Task: estimate the r²SCAN result for orthorhombic GaInLi (Pnma).
Answer: E_form -0.22 eV per atom

Task: estimate the r²SCAN+rVV10 result for NaLiCl2 (I41/amd).
Answer: lowest optic-mode frequency ω_opt,min 56 cm⁻¹, lowest polar phonon frequency 56 cm⁻¹ and width of the negative-permittivity region between 30 and 330 cm⁻¹ 55 cm⁻¹

Task: estimate the r²SCAN+rVV10 result for In2ICl (R-3m).
Answer: cell volume per atom 33.5 Å3/atom

Task: estimate the Boltzmann equation in PET-MAD, on a structure that the potential relaxed and DFT didn't result for orthorhombic SnRb₂Sb₂ (Ibam) (temperature: 300).
Answer: average lattice thermal conductivity at 300 K from the Boltzmann transport equation with a machine-learned potential 0.72 W m⁻¹ K⁻¹, maximum directional lattice thermal conductivity κ_lat at T = 300 K (BTE with MLIP force constants) 1.04 W m⁻¹ K⁻¹, lattice contribution to the thermal conductivity at 300 K, minimized over direction (Boltzmann equation, ML interatomic potential) 0.55 W m⁻¹ K⁻¹, anisotropy factor κ_lat(max)/κ_lat(min) at T = 300 K from the BTE with MLIP force constants 1.90, average isotopically pure lattice thermal conductivity at 300 K (BTE, machine-learning potential) 0.74 W m⁻¹ K⁻¹ and average phonon linewidth as a percentage of frequency at 300 K from a BTE calculation with a machine learning potential (MLP) 2.7 %

Task: estimate the r²SCAN result for PdPtP4 (P21/c) (remark: without LO-TO splitting).
Answer: highest Γ-point phonon frequency 500 cm⁻¹

Task: estimate the r²SCAN+rVV10 result for trigonal RuLaBr (P-3m1).
Answer: E_form -1.10 eV per atom

Task: estimate the r²SCAN, of the electrons alone, at long wavelengths result for orthorhombic Na₂GeO₃ (sodium germanate) (Cmc2₁).
Answer: index of refraction (n) 1.608 and n_max − n_min 0.022
Experimentally, it has a refractive index of 1.59 (orthorhombic, at 589 nm, single value).

Q: What does r²SCAN+rVV10 give for hexagonal RuScP (P-62m)?
A: The current spin polarization P (majority minus minority) is 0.0 %, the rms electron velocity at the Fermi level is 5.75 10⁵ m/s, the lowest intraband plasma frequency over all polarization directions is 1.54 eV, the resistivity–MFP product is 17.0 10⁻¹⁶ Ω m², the best-axis resistivity scaling figure of merit ρ0 × λ is 6.4 10⁻¹⁶ Ω m² and the worst-axis ρλ product is 94.3 10⁻¹⁶ Ω m².

Task: estimate the r²SCAN result for hexagonal VCr₂N₃ (P-62m) (remark: the magnetic order is undecided).
Answer: largest local moment 0.73 μB, magnetisation μ0M 0.31 T, absolute DOS spin polarization at EF 36 % and energy advantage of parallel spin alignment over the best alternative arrangement 3 meV per magnetic atom

Q: What does r²SCAN+rVV10 give for double perovskite Cs2NaScCl6 (Fm-3m)?
A: The maximum phonon frequency ω_max at the Gamma point (no NAC) is 304 cm⁻¹, the position of the strongest Raman peak between 120 and 400 cm⁻¹ is 147 cm⁻¹, the differential Raman cross-section per unit volume of the most intense peak between 120 and 400 cm⁻¹ is 115.0 10⁻⁹ per cm and steradian, the combined scattering efficiency of all Raman peaks from 120 to 400 cm⁻¹ (longitudinal optical phonons omitted) is 171.5 10⁻⁹ per cm and steradian and the area of the most intense Raman band in the 120–400 cm⁻¹ range as a percentage of the full-spectrum area is 61 %.
As measured, it has a highest zone-centre phonon of 294 cm⁻¹ (Raman spectroscopy).

Q: What does r²SCAN+rVV10 give for TaOI2 (C2/m) (temperature: 300)?
A: The four-phonon contribution to the total scattering rate of heat-carrying phonons at 300 K (BTE, r2SCAN) is 11 % and the κ-weighted median phonon MFP (r2SCAN, BTE, 300 K) is 37.5 nm.

Q: What does r²SCAN give for dolomite-type MgCdC₂O₆?
A: The VB1–VB2 splitting at the VBM is 0.43 eV, the minimum direct CB1–CB2 splitting near the CBM is 1.19 eV and the minimum energy spacing between the highest and second-highest valence bands near the band edge is 0.02 eV.